Computed values

When LiCu3TiS4 in P-43m is calculated with BLYP, the theoretical band gap is 1.50 eV. Experiment gives it a band gap of 2.23 eV (powder, diffuse reflectance).
When MAX-phase V2GeC is calculated with vdW-DF2, the volume is 12.8 Å³ per atom.